Calculated properties

crystal	symmetry	method	cell volume per atom [A^3/atom]	measured
delta-strontium metasilicate	-	HSE06	14.3	SrSiO3 (C2/c): volume 14.87 Å³/atom (293 K, diffraction)
K2CdO2	Pbcn	r2SCANh	19.0	volume 19.20 Å³/atom (diffraction)